According to PET-OMat-S (machine-learned potential), a sheet of Ga2TeSe (+2% uniaxial strain along a shortest lattice vector, other dimensions held) (remark: without LO-TO splitting) has a highest Γ-point phonon frequency of 274 1/cm.
When unstrained Sb (R-3m) is measured, the highest zone-centre phonon is 150.8 cm⁻¹ (single crystal, 290 K, femtosecond pump-probe reflectivity). At the PBE+D3 level, rhombohedral Sb (R-3m) (biaxially strained by -2% in the (0001) plane) (remark: without LO-TO splitting) shows a highest Γ-point phonon frequency of 147 1/cm.
At the PBEsol level, a sheet of InS (remark: without LO-TO splitting) shows a highest Γ-point phonon frequency of 292 1/cm.
At the PET-OMat-S (machine-learned potential) level, FeAsO<sub>4</sub> (Cmcm) (remark: without LO-TO splitting) shows a highest Γ-point phonon frequency of 845 1/cm.
At the PET-OMat-S (machine-learned potential) level, VHfN<sub>2</sub> (P-3m1) (remark: without LO-TO splitting) shows a highest Γ-point phonon frequency of 536 1/cm.
According to PBE, SnHfO<sub>4</sub> (Cmmm) (uniaxial [001] strain of -1%) (remark: without LO-TO splitting) has a highest Γ-point phonon frequency of 741 1/cm.
At the PBE level, Ba2TiO4 (I4/mmm) (remark: without LO-TO splitting) shows a highest Γ-point phonon frequency of 491 1/cm.
In the lab, unstrained Se (P3221) shows a highest zone-centre phonon of 237 cm⁻¹ (Raman-active A1 mode). According to PBEsol+D3, gray selenium (Se) ((0001) in-plane biaxial strain of +1.6%, no out-of-plane cell relaxation) (remark: without LO-TO splitting) has a highest Γ-point phonon frequency of 199 1/cm.